Measurements on bulk KBiS2 (alloy, Fm-3m) find a band gap of 1.23 eV (diffuse reflectance). When the (11-20) surface of KBiS2 (P-3m1) (8.1 Å film) is calculated with DFT-HSE06, the calculated smallest direct gap is 2.665 eV.

When WS₂O (P6/mmm, #191) is calculated with PET-MAD-S 1.6 (machine-learned potential) (remark: doubtful: the cell and its end members may not have kept one structure), the energy of mixing from WO3 and WS3 in the P6/mmm structure is -2.760 meV/atom.

When substitutional Sn on the Sb site (site 3 of 4) in Na₃InSb₂ (P2₁/c, #14) (site fraction 1/16) is calculated with DFT-HSE06, the substitution energy is 1.30 eV.

We ran WC on the (010) surface of La₃PAs₂ (Immm, #71) (12.1 Å thin film) and found that its work function is 3.52 eV.